crystal, space group, system, method, remark, calculated lowest direct bandgap [eV], lab value
Hf3Ti2S5Se5, Cm, "sheet, 2 layers", rVV10, doubtful: the gap is so narrow that the bands may be crossed or inverted, 0.086, -
ordered Cs0.5Li0.5I, Immm, "(100) slab, film 11.7 angstroms in thickness", HSE06, -, 4.588, -
CaBiO3, P21/c, -, LDA, -, 1.504, -
Cu2MoSe4, P-42m, "sheet, 2-layer-thick film", HSE06, -, 1.837, -
ordered In0.5Ga0.5Bi, I-42d, "(110) slab, film 9.2 angstroms in thickness", BEEF-vdW, -, 0.174, -
Tl2Cu2ZrS4, C2/m, "(010) surface, 5.6 Å film", LDA, -, 1.115, -
TlAt (thallium astatide), Fm-3m, "(001) slab, film 3.5 angstroms in thickness", LDA, -, 2.131, -
Rb2KTcO4, I-4, "(100) slab, film 12.7 angstroms in thickness", r2SCAN, -, 0.690, -
LaAgF4, P4/mmm, "(101) slab, film 6.6 angstroms in thickness", SG4, -, 2.961, -
ScSeS, C2/m, "(001) slab, film 15.1 angstroms in thickness", HSEsol, -, 1.989, -
K2NaIrH6, Fm-3m, -, MVS, -, 3.587, -
BiSb5SeTe8, Cm, "sheet, 2 layers", PBEsol+D3(BJ), -, 0.446, -
Li5CuO4, C2/m, "(100) slab, film 8.9 angstroms in thickness", HSEsol, -, 2.408, -
Sb2SeTe2, C2/m, "sheet, 2 layers", HSE06+D3, -, 0.760, "bulk Sb2SeTe2 (R-3m): band gap = 0.34 eV (296 K, optical transmission)"
BSe (boron monoselenide), P-3m1, "sheet, 2-layer-thick film", HSEsol, doubtful: the cell may not be fully relaxed, 3.902, -
Al5P3Sb2, Imm2, -, OFR2, -, 0.899, -
Ba2Ag2S2Se, C2/m, "(001) surface, 17.8 Å film", r2SCAN+SOC, -, 1.501, -
RbLiZnO2, I-4m2, "(100) surface, 7.0 Å film", PBEsol, -, 1.944, -
Rb2TlBr3, Immm, -, HSE06, -, 4.679, -
Ca2RuH6, Fm-3m, "(111) surface, 16.4 Å film", GW (G0W0 from r2SCAN), -, 4.157, -
Cd2HgTe3, Imm2, -, LDA, doubtful: the gap is so narrow that the bands may be crossed or inverted, 0.038, -
ordered In0.75Ga0.25P0.25As0.75, Cm, "(010) slab, film 4.2 angstroms in thickness", PBEsol+D3, -, 1.933, -
ScVO4 (scandium vanadate), P2/c, "(010) slab, film 15.6 angstroms in thickness", HISS, -, 4.314, "bulk ScVO4 (I41/amd): optical gap = 3.49 eV (77 K, lowest band of the luminescence excitation spectrum)"
Cd4ZnSe2Te3, Imm2, "(010) surface, 4.4 Å film", r2SCAN, -, 2.080, -